Calculated properties

Measurements on ThRh2 (P63/mmc) find a volume of 18.09 Å³/atom (diffraction).
Task: estimate the SevenNet-0 (machine-learned potential) result for ThRh2 (space group #227).
Answer: volume 18.7 A^3/atom

When BaTiO3 (P4mm) is measured, the volume is 12.86 Å³/atom (diffraction).
Task: estimate the r2SCAN result for tetragonal perovskite BTO.
Answer: volume 13.0 A^3/atom

Q: What does PET-MAD-S 1.6 (machine-learned potential) give for NbTiCSi (space group #123) (at p = 1.5 GPa)?
A: The volume is 13.5 A^3/atom.

Task: estimate the CHGNet 0.3.0 (machine-learned potential) result for Mg3SeTe2 (space group #44) (+1.5% equibiaxial strain in (010)).
Answer: volume 32.1 A^3/atom